* La2GeS(10-17) surface [#166]: r²SCAN+rVV10 work function 3.5 eV
* MgNiGe2O6 [R3], (10-17) surface: r²SCAN+U specific surface energy 1.3 J/m2
* Ca3TlN [Pm-3m], (100) surface: RPBE energy of nitrogen adsorption with the revised Perdew–Burke–Ernzerhof (RPBE) functional 0.30 eV
* antifluorite Li2O: G0W0@r²SCAN one-shot GW band gap 8.20 eV [experimental value: band gap = 8.0 eV]
* PtO [P42/mmc], (210) surface: DFT-r2SCAN work function 5.8 eV
* Bi2Si2O7 [C2/m]: DFT-r2SCAN theoretical density 6.38 g cm⁻³, E_compound − E_competing phases 53 meV/atom, cohesion energy 5.31 eV atom⁻¹
* Cs2AgNdBr6 [Fm-3m]: HSEsol (remark: 4f levels left out) calculated energy band gap 4.5 eV
* EuGdPd2P2 [P63/mmc], (10-14) surface: DFT-r2SCAN specific surface energy 1.1 J/m2